Computed values

At the r2SCAN meta-GGA level, orthorhombic NaRuO3 (Pnma, no. 62) shows a shear modulus of elasticity of 98 GPa and an E of 244 GPa.
According to r2SCAN meta-GGA, W6O15N (Pmma) (remark: the magnetic order is undecided) has a net magnetic moment μ of 0.0 μB per atom.
At the r2SCANh level, ferroelectric perovskite cadmium titanium oxide (Pna2_1, no. 33) shows a V/N of 11 Å³ per atom. In experiments on it, the volume is 11.03 Å³/atom (diffraction).
According to a photodiode's simulation (drift-diffusion, with HSE06's gap and AMSET on r2SCAN's bands), Ba4SrO5 (I4/m) (wavelength: 248, thickness: 2000, diameter: 80, bias: 5, gap: HSE06, bands: semilocal) has a photodetector bandwidth of 1.66 GHz, a photodiode quantum efficiency (QE) at 248 nm of 100 %, a bandwidth-efficiency product (BEP) of 1.66 GHz and a J_sat of 546.0 A/cm².
At the r2SCAN meta-GGA level, the (0001) surface of CoAl3 (P63/mmc) (no spin) shows a surface energy of 1.7 J m⁻².
According to HSE06 hybrid DFT, ZnAl2GeN4 (I-42m) has a κ_lat (a axis, 300 K, HSE06 BTE) of 83.46 W/(m K), a HSE06 phonon thermal conductivity in the b direction at 300 K from Boltzmann transport theory of 83.46 W/(m K), a c-axis κ_l at T = 300 K obtained by solving the BTE at the HSE06 level of 75.38 W/(m K), a cutoff MFP giving half of the total lattice thermal conductivity at 300 K by the BTE with the HSE06 hybrid functional of 331.8 nm, a mean lattice contribution to the thermal conductivity at 300 K with all elements monoisotopic (Boltzmann equation, HSE06) of 88.83 W/(m K) and a four-phonon scattering fraction for heat-carrying phonons at 300 K (BTE, HSE06) of 2.5 %.
At the r2SCAN+U level, Ba3Mn7O10 (Cmcm) shows a bulk modulus K of 114 GPa.
At the r2SCAN+U level, monoclinic GaCrVO4F (C2/m, no. 12) shows a shear modulus of elasticity of 54 GPa and an E of 139 GPa.
At the r2SCAN meta-GGA level, the (031) surface of Sr2LaO3 (Immm) shows a surface energy of 0.7 J m⁻².
According to Boltzmann equation in PET-MAD, on a structure that the potential relaxed and DFT didn't, GaGeP (R3m) (temperature: 300) has a MLIP-BTE ⟨κ_lat⟩ at 300 K of 42.80 W/(m K), a κ_L along the highest-κ_L direction (BTE, MLIP, 300 K) of 46.25 W/(m K), a κ_L along the lowest-κ direction at 300 K (MLIP, BTE) of 35.90 W/(m K), a κ_L,max/κ_L,min at 300 K (MLIP, BTE) of 1.29, a κ_L,avg (300 K, isotopically pure, BTE, MLIP) of 46.59 W/(m K) and an average phonon linewidth-to-frequency ratio at 300 K from the Boltzmann transport equation with a machine-learned interatomic potential of 0.60 %.
At the r2SCAN meta-GGA level, trigonal HfTa4WAs6 (P3m1, no. 156) shows a crystal density of 12.16 g/cm³, an E_hull (compound itself excluded from the hull) of 56 meV/atom, a cohesion energy of 5.87 eV atom⁻¹ and a N(E_F) of 0.20 per eV per atom.
At the r2SCAN meta-GGA level, the (11-2) surface of Ta2W3Si10 (C2/m) shows a surface energy of 2.0 J m⁻².
At the r2SCAN meta-GGA level, NaInTe2 (I-42d) shows a bulk modulus K of 21 GPa.
According to r2SCAN meta-GGA, the (151) surface plane of orthorhombic PdPt4S5 (Cccm, no. 66) has a surface energy of 0.9 J m⁻².
According to r2SCAN meta-GGA, monoclinic Ca2Ga2TeO8 (C2/m, no. 12) has a shear modulus of elasticity of 54 GPa and an E of 140 GPa.
According to r2SCAN+U+rVV10, the (40-1) surface plane of monoclinic WOF6 (Cm, no. 8) has a surface energy of 0.1 J m⁻².